Calculated properties

Compound	Space group	Case	experiment	Method	Volume [Å³ per atom]
orthorhombic AgCuGa6Sc4	Fmm2	-	-	r2SCAN meta-GGA	17.5
Sn2Mg2S3Se	Pmm2	-	-	HSE06 hybrid DFT	28.9
rhombohedral S5SeZr3	R3	(0001) in-plane biaxial strain of -1%	-	HSE06+D3	23.3
tetragonal Ag5Al	P4/mmm	uniaxially strained by -0.75% along [100]	-	r2SCAN meta-GGA	16.9
orthorhombic zirconium molybdate	Pmn21	uniaxially strained by +1% along [001]	unstrained ZrMo2O8 (Pmn21): volume 17.87 Å³/atom (diffraction)	r2SCAN+SOC	18.2
orthorhombic strontium orthoplumbate	Pbam	-	volume 15.47 Å³/atom (diffraction)	PET-MAD-S 1.6+D3(BJ) (machine-learned potential)	15.5
rhombohedral CGeSi8	R3m	(10-10) in-plane biaxial strain of +1.5%	-	HSE12s	18.7
rhombohedral B2LuO6Sc	R-3	uniaxially strained by +0.5% along [0001]	-	GGA-PBEsol	10.6
cubic AgMo3	Pm-3n	-	-	MACE-MPA-0 (machine-learned potential)	16.0
orthorhombic CN2Si	Pmn21	(001) in-plane biaxial strain of +2%	-	GGA-PBEsol	9.1
Ir2InGa	P4/mmm	-	-	r2SCAN meta-GGA	15.3
orthorhombic titanium monoboride	Cmcm	-	TiB (Pnma): volume 10.67 Å³/atom (diffraction)	HSE06 hybrid DFT	10.4
Hf2NiAl	Pmm2	-	-	HSE06 hybrid DFT	17.6
rhombohedral N8Sc5Y3	R-3m	-	-	HSE06 hybrid DFT	12.5
trigonal HgMgTe2	P3m1	-	-	r2SCAN meta-GGA	34.7
orthorhombic Rh2TaW3	Cmmm	-	-	GGA-PBEsol	15.2